First-principles data

Ti-Mn-Ir-Ni compound TiMnIrNi in P4₂/mmc by r²SCAN => elastic constant C13 172.7 GPa, elastic constant C33 286.8 GPa, elastic constant C44 112.7 GPa, largest spin moment on one atom 3.716 μB, Poisson's ratio (Hill average) 0.307, longitudinal speed of sound in a polycrystal 5.373 km/s
Li₃CoC₄ (lithium cobalt carbide) in Immm by HSE06 => net magnetic moment 0.0 μB/atom
HgTe (mercury telluride) in P3₂21, uniaxially strained by -3.6% along [0001] by r²SCAN => median energy of the optical transitions 2.965 eV, energy relative to the unstrained cell 4.007 meV/atom, uniaxial stress, positive in tension -1.056 GPa
MgS in P63mc, started as P63mc by r²SCAN => volume 23 Å³/atom; vs expt.: MgS (Fm-3m): volume 17.61 Å³/atom (diffraction)
MgZrCo2 in Fm-3m, +1.5% biaxial strain in the (110) plane by EAM (force field) => energy relative to the unstrained cell 4.735 meV/atom, mean in-plane stress, positive in tension 2.990 GPa
Ca₃Sc₂Cr₂As₂O₅ in I4/mmm by SevenNet-l3i5 (machine-learned potential) (remark: without LO-TO splitting) => highest zone-center phonon frequency 646 cm-1
CaAg₂GeS₄ in I4̄2m, uniaxially strained by -1% along [001] by HSE06 => computed band gap 1.1 eV
Zr-Ti-Zn-Ga compound ZrTiZnGa in I4̄m2, biaxial ε∥ = -3.6%, (001) plane by LDA => volume 15 Å³/atom
ZrTiS₄ (zirconium titanium sulfide) in P2/m, biaxial ε∥ = -3%, (100) plane by MACE-MPA-0+D3(BJ) (machine-learned potential) => volume 20 Å³/atom
CdFe3O4 in R-3m by HSE06 (remark: doubtful: it includes the strain energy of another functional's geometry) => formation energy -1.3 eV/atom
CeScSi in I4/mmm by PBEsol => density of states within about 0.2 eV of the Fermi level 3.067 states/eV per atom, spin polarisation near the Fermi level 49.20 %, largest spin moment on one atom 0.686 μB; vs expt.: CeScSi (P-1): ordered moment 1.51 μB (for Ce, 1.5 K, neutron powder diffraction)
Mg₂Sc₆O (magnesium scandium oxide) in Fm3̄m, -4.5% (110) biaxial strain, out-of-plane dimension fixed by SCAN+rVV10 => density of states within about 0.2 eV of the Fermi level 0.902 states/eV per atom, energy relative to the unstrained cell 50.43 meV/atom, mean in-plane stress, positive in tension -8.925 GPa
Sc₄In₂GaN₇ (scandium indium gallium nitride) in I4mm by MACE-MPA-0 (machine-learned potential) => volume 12 Å³/atom
YbScRh₂Te₂ (ytterbium scandium rhodium telluride) in P4̄m2, biaxial ε∥ = -1%, (001) plane by MS2 => density of states within about 0.2 eV of the Fermi level 0.545 states/eV per atom
CdCo7O8 in P3m1 by r²SCAN (remark: not the ground state) => density of states within about 0.4 eV of the Fermi level 0.377 states/eV per atom, spin polarisation near the Fermi level -76.51 %, largest spin moment on one atom 2.644 μB
Ta₂Re₂STe₇ in P3m1 by PBEsol => net magnetic moment 0.1 μB/atom